Within DFT-LDA, a thin (001)-oriented layer of niobium (thickness ≈ 14 Å, Ti substituted for the outermost Nb) (remark: doubtful) is found to have a work function of 4.42 eV.

GaAlS2Se [Cm] was studied in HSE06 hybrid DFT, where its volume equals 23.4 Å³/atom.

Within DFT (PBEsol), Mn substituting for Ni in ScNi6Si6 [P-31m] (1 in 18) is found to have a density of states within about 0.4 eV of the Fermi level of 0.546 states/eV per atom.

A neutral Cu vacancy (site 4 of 5) in ScZrCu10 [Pmmm] (cell size N_atoms = 24) was studied in r2SCAN meta-GGA, where its density of states within about 0.4 eV of the Fermi level equals 0.636 states/eV per atom.

Within HSEsol, substitutional Pt on the Bi site in kusachiite (copper bismuth oxide) (1/8 substitution) (remark: not the ground state) is found to have a net spin moment of the cell of 3 μB and a largest spin moment on one atom of 0.651 μB.

Within BLYP, Cs2PdTe2 [C2/m] is found to have a volume of 43.2 Å³/atom.

Within PBEsol+SOC, substitutional P on the Mg site in cubic magnesium germanide (1/16 substitution) is found to have a theoretical gap between filled and empty levels of 0.000 eV.

Within rev-vdW-DF2, Cu2VSeS3 [Cm] is found to have a density of states within about 0.4 eV of the Fermi level of 0.586 states/eV per atom and an energy of mixing from Cu2VS4 and Cu2VSe4 in the P-42m structure of -3.325 meV/atom.

A neutral Rh vacancy (next to 2 In and 10 Rh) in Rh7In [Fm-3m] (32-atom host supercell, In-rich regime) was studied in r2SCAN meta-GGA, where its formation energy equals 1.53 eV.

ordered Hf0.5Ti1.5N2Se [Cm] was studied in r2SCAN meta-GGA, where its mean distance from Ti to its 4 nearest neighbours equals 2.017 Å and its mean distance from Hf to its 4 nearest neighbours equals 2.124 Å.

Substitutional Si on the Ge site in GeSH2 [Cm] (1/9 substitution) was studied in HSE06 hybrid DFT, where its theoretical widest gap near the Fermi level equals 2.826 eV and its theoretical gap between filled and empty levels equals 2.826 eV.

Within HSE06 hybrid DFT, the (001) facet of Sc2InN [Cmcm] (4.5 Å thick) (remark: doubtful: it includes the strain energy of another functional's geometry) is found to have a surface energy of 1.07 J/m2.

Within DFT-LDA, a two-dimensional structure of molybdenum ditelluride [P-6m2] (1-layer) is found to have a theoretical smallest direct gap of 1.239 eV. When bulk MoTe2 (P63/mmc) is measured, the smallest direct gap is 1.03 eV (room-temperature photoluminescence).

Within SevenNet-l3i5 (machine-learned potential), the (11-20) surface of PtCu2 [P-3m1] (8.0 Å film) is found to have a surface energy of 1.72 J/m2.

Within r2SCAN+D3(BJ), Nb2RhS6 [C2/m] is found to have a formation energy of -1.04 eV/atom.

Substitutional Sb on the Te site (site 1 of 2) in Cu2HgSiSTe3 [Cm] (1/12 substitution) was studied in rev-vdW-DF2 (remark: doubtful: it includes the strain energy of another functional's geometry), where its substitution energy equals 0.63 eV.